Co₃Ti₃Si₂Ge (P-6) (-2% biaxial strain in the (0001) plane) was studied in CHGNet 0.3.0 (machine-learned potential), where its cell volume per atom equals 13.2 A^3/atom.
Within PW91, WHf₄Si₅ (R-3m) is found to have a cell volume per atom of 18.6 A^3/atom.
Within revPBE+D3(BJ), Ge₂SiC (P-4m2) (+1% biaxial strain in the (001) plane) is found to have a cell volume per atom of 16.4 A^3/atom.
Within MEAM (force field), L10 iron palladium is found to have a cell volume per atom of 13.7 A^3/atom.
AlInNSb (Cm) (-2% biaxial strain in the (010) plane) was studied in DFT-PBEsol, where its cell volume per atom equals 19.0 A^3/atom.
Within DFT-PBE, Pb₃C₅ (P3m1) is found to have a cell volume per atom of 16.2 A^3/atom.
SnGeO₄ (Cmmm) (+1.5% uniaxial strain along [100]) was studied in AM05, where its cell volume per atom equals 11.2 A^3/atom.
Within SevenNet-0+D3(BJ) (machine-learned potential), stannite-type HgCu₂GeS₄ (+2.25% uniaxial strain along [110]) is found to have a cell volume per atom of 19.7 A^3/atom. Measurements on unstrained HgCu2GeS4 (I-42m) find a volume of 19.84 Å³/atom (diffraction).
Ti₂Pb₃C₃Sn₂ (P3m1) was studied in DFT-PBEsol, where its cell volume per atom equals 20.4 A^3/atom.
ReMo₃S₈ (Pmm2) was studied in PBE+D3(BJ), where its cell volume per atom equals 17.2 A^3/atom.
Fe₄SrKAs₄ (C2/m) (+0.5% uniaxial strain along [001]) was studied in SevenNet-0 (machine-learned potential), where its cell volume per atom equals 19.1 A^3/atom.
Within optB88-vdW, Zr₃NbSi₂Ge₂ (Pm) is found to have a cell volume per atom of 18.0 A^3/atom.
NaLuO₂ (R-3m) (at 1.5 GPa) was studied in DFT-PBEsol, where its cell volume per atom equals 15.7 A^3/atom.
MoZrBa₂O₆ (Fm-3m) was studied in SevenNet-l3i5 (machine-learned potential), where its cell volume per atom equals 14.8 A^3/atom.
Within DFT (r2SCAN), K2Sn2H5Br (P4/mmm) (at 1 GPa) is found to have a cell volume per atom of 20.5 A^3/atom.
NiYKO₃ (Imm2) was studied in PET-OMAD-S (machine-learned potential), where its cell volume per atom equals 12.7 A^3/atom.
Within DFT-PBE, Zn₃Se₂Te (P-3m1) is found to have a cell volume per atom of 20.8 A^3/atom.
Within MACE-MPA-0 (machine-learned potential), Sn₃Ge₄Si₃ (Cm) (-1% biaxial strain in the (001) plane) is found to have a cell volume per atom of 25.3 A^3/atom.
Within AM05, SbPt₇ (Fm-3m) is found to have a cell volume per atom of 15.5 A^3/atom.
Al₂Ni (Immm) was studied in DFT-PBE, where its cell volume per atom equals 13.5 A^3/atom.
Al₃Pd₂La (P6/mmm) was studied in DFT (r2SCAN), where its cell volume per atom equals 18.6 A^3/atom. Experiment gives it a volume of 18.51 Å³/atom (diffraction).
SnGeSi₂S₈ (P3) was studied in DFT (r2SCAN), where its cell volume per atom equals 31.1 A^3/atom.
GaInO₃ (R-3) was studied in MACE-MPA-0 (machine-learned potential), where its cell volume per atom equals 11.5 A^3/atom. Measurements on GaInO3 (P63/mmc) find a volume of 11.42 Å³/atom (diffraction).
Within DFT (r2SCAN), NbVSiN (R3m) (at 6 GPa) is found to have a cell volume per atom of 12.2 A^3/atom.